First-principles data

DFT-r2SCAN predicts that Be2YNbSi2 (No. 164) has a formation energy of -0.59 eV/atom. DFT-PBE predicts that Co4NiPtCu2 (No. 10) (1 + 1 superlattice) has a density of states within about 0.4 eV of the Fermi level of 1.169 states/eV per atom, a spin polarisation near the Fermi level of -66.61 % and a largest spin moment on one atom of 1.761 μB. PBE+D3(BJ) predicts that ordered MoSTe0.5Se0.5 (No. 160) (2 + 2 superlattice) (remark: doubtful: the gap is so narrow that the bands may be inverted) has an electron effective mass of 0.66 m_e. PBE+D3(BJ) gives a nanosheet of VSSe (two layers, parallel, Se over V) a density of states within about 0.2 eV of the Fermi level of 0.582 states/eV per atom, a spin polarisation near the Fermi level of -0.52 % and a largest spin moment on one atom of 0.571 μB. PET-MAD-S 1.6 (machine-learned potential) gives In2Ga4AsPSb4 (No. 156) (1 + 1 superlattice) a bulk modulus of 52 GPa. WC predicts that ordered PbS0.5Se0.25Te0.25 (No. 6) (remark: doubtful: the cells may differ in a second way, such as a distortion that only some of them made, so their differences needn't come from the stated change) has a calculated band gap of 0.43 eV. When Au (Fm-3m) is measured, the volume is 16.96 Å³/atom (diffraction). MACE-MPA-0 (machine-learned potential) gives face-centered cubic gold a volume of 18.1 Å³/atom. RPBE predicts that HfCo2Ge (No. 123) has a density of states within about 0.4 eV of the Fermi level of 0.802 states/eV per atom. DFT-PBEsol gives Mg3AsP (No. 111) (2 + 2 superlattice) a volume of 22.4 Å³/atom. optB88-vdW gives LaYCF (No. 166) (4 + 4 superlattice) (remark: doubtful: the k-mesh, or the interpolation on it, may be too coarse) a density of states within about 0.4 eV of the Fermi level of 0.377 states/eV per atom. vdW-DF-cx gives a sheet of InGaTe2 (two layers, parallel, Te over Ga) (remark: doubtful) an ionization potential of 4.87 eV. PET-OMat-S+D3(BJ) (machine-learned potential) gives a sheet of InGaSSe (two layers, turned 180°, Se over In) a binding energy of the two layers of 0.300 J/m². PBE+D3(BJ) gives ordered W0.5Mo0.5S2 (No. 187) a volume of 17.3 Å³/atom. rev-vdW-DF2 gives Sn2Ge2TeSSe2 (Pm) (1 + 1 superlattice) a mean distance from S to its 3 nearest neighbours of 2.687 Å and a mean distance from Te to its 3 nearest neighbours of 2.786 Å. EAM (force field) predicts that Fe2Co2NiPd (No. 156) (1 + 1 superlattice) has a volume of 12.0 Å³/atom. DFT-r2SCAN gives Ti4Al2CN (No. 164) (1 + 1 superlattice) a density of states within about 0.4 eV of the Fermi level of 0.406 states/eV per atom.